Calculated properties

SrC$_4$O$_4$ (strontium squarate) (I4$_1$/amd, No. 141)
functional: MACE-MPA-0 (machine-learned potential)
remark: without LO-TO splitting
top zone-centre optical mode: 2064 cm^-1

MnGeF$_4$ (R-3m, No. 166)
functional: PBEsol+SOC
magnetic moment per atom: 0.83 μB/atom

HgGe$_2$O$_5$ (P-1, No. 2)
functional: PBEsol
electron effective mass m*: 0.24 m_e

ordered Mg$_{0.25}$Cd$_{0.75}$S (I-42m, No. 121)
functional: PET-OMat-S (machine-learned potential)
formation energy per atom: -0.84 eV atom⁻¹

ZnCd$_4$S$_3$Se$_2$ (R3m, No. 160)
functional: TASK
calculated bandgap: 2.20 eV

NaSn$_2$As$_2$ (R-3m, No. 166), uniaxial [1-100] strain of -1.5%
functional: PET-MAD-S 1.6 (machine-learned potential)
elastic strain energy: 1.420 meV per atom
applied uniaxial stress (σ > 0 for tension): -1.180 GPa

Sr$_2$IrH$_5$ (I4mm, No. 107)
functional: mTASK
calculated bandgap: 1.99 eV

K2SeF2Cl4 (I4/mmm)
functional: TPSS
calculated direct band gap: 2.947 eV

Lu$_3$PdNi$_2$ (P4/mmm, No. 123)
functional: r2SCAN
mean atomic volume: 18.3 Å³ per atom

low-temperature monoclinic barium bismuthate (P2$_1$/c, No. 14), biaxially strained by +2% in the (001) plane
functional: HSE06
calculated direct band gap: 1.655 eV

SrGdF$_5$ (P4/mmm, No. 123)
functional: SevenNet-0+D3(BJ) (machine-learned potential)
lowest q = 0 optical phonon frequency ν$_{opt}$ (minus sign if imaginary): 54.33 cm^-1

Sr2NiWO6 (I4/m), +2% uniaxial strain along [001]
functional: PBEsol
calculated bandgap: 0.67 eV
experimental value: unstrained Sr2NiWO6 (I4/m): band gap = 3.3 eV (powder, UV-vis diffuse reflectance)